Calculated properties

MACE-MPA-0 (machine-learned potential) run on L12 FePd3 (Pm-3m), at 10 GPa finished: mean atomic volume = 14.1 Å³ per atom
r2SCAN meta-GGA run on B33 NiTi, (001)-plane biaxial strain: -1.5% (remark: without LO-TO splitting) finished: highest Γ-point phonon frequency = 264 1/cm
r2SCAN meta-GGA run on CsScCdBr₆ (P312, trigonal) finished: density = 3.623 g/cm³, avg. NN distance r_NN = 2.786 Å, length of lattice vector a = 7.047 Å, length of lattice vector c = 8.203 Å, average distance from the Br site to its 2 nearest neighbors = 2.724 Å
PET-OMat-S (machine-learned potential) run on MgZrIrIn (F-43m, cubic), (001)-plane biaxial strain: -1.5% finished: mean atomic volume = 18.1 Å³ per atom
rVV10 run on ordered Nb₀.₅Ta₀.₅S₁.₅Se₀.₅ (P3m1, trigonal) (remark: without LO-TO splitting) finished: highest Γ-point phonon frequency = 364 1/cm
DFT (PBEsol) run on CsKLi₂ZrS₄ (P2, monoclinic) finished: lowest optical-branch frequency at the BZ center (negative for an imaginary mode) = 15.99 1/cm, mean high-frequency relative permittivity = 3.822, zero-frequency electronic refractive index (directional average) = 1.955
vdW-DF-cx run on CaLi2InS4 (I-42m) (remark: doubtful: it relaxed to a cell whose proportions differ from the given one's by over 8%) finished: ΔE_f = -1.31 eV atom⁻¹
rVV10 run on Al₂Te₅ (Cmc2₁, orthorhombic), +2% biaxial strain in (001), no Poisson relaxation finished: lowest optical-branch frequency at the BZ center (negative for an imaginary mode) = 16.88 1/cm
WC run on CaCd2O3 (P-3m1) finished: mean atomic volume = 13.1 Å³ per atom
HSE06 hybrid DFT run on CuCd₂AlS₄ (I-4, tetragonal) (remark: without LO-TO splitting) finished: highest Γ-point phonon frequency = 437 1/cm
DD-PBE0 run on NiO (R-3m, rhombohedral), -2.25% strain along [11-20], no Poisson relaxation finished: computed E_gap = 1.58 eV [expt.: unstrained NiO (R-3m): band gap = 4.0 eV (powder, O K-edge x-ray emission and absorption)]
PET-MAD-S 1.6 (machine-learned potential) run on CsLiHgF₆ (P312, trigonal) finished: elastic tensor component C44 = 10.43 GPa, Poisson's ratio (Voigt–Reuss–Hill average) = 0.358, polycrystalline longitudinal elastic wave velocity v_l = 2.869 km s⁻¹, aggregate shear-wave velocity V_S = 1.349 km s⁻¹, elastic Debye temperature θ_D = 170.5 K